lutetium cobalt carbide LuCoC2 (space group Amm2) | vdW-DF3-opt2 | net magnetization: 0.00 μB per atom
rhodochrosite (MnCO3) | revPBE (remark: in its own antiferromagnetic order) | net magnetization: 0.00 μB per atom
GdSi (space group Pnma) | optB86b-vdW (remark: in its own antiferromagnetic order) | net magnetization: 0.00 μB per atom [experiment: saturation moment per atom = 3.65 μB (single crystal, in a saturating field, 4.2 K, pulsed-field magnetization up to 40 T)]
Na2MnGe2Se6 (space group I4/mcm) | SCAN (remark: in its own antiferromagnetic order) | net magnetization: 0.00 μB per atom
A15 Nb3Ge | vdW-DF2 | net magnetization: 0.00 μB per atom
rutile FeF2 (space group P42/mnm) | HSE06 hybrid DFT (remark: in its own antiferromagnetic order) | net magnetization: 0.00 μB per atom [experiment: FeF2 (amorphous): saturation moment per atom = 1.3 μB (film, approximate; saturated at high field, below 21 K, magnetization)]
monoclinic MoO2 (space group P21/c) | vdW-DF2 | net magnetization: 0.00 μB per atom
NiSO4 (space group Cmcm) | GGA-PBEsol (remark: in its own antiferromagnetic order) | net magnetization: 0.00 μB per atom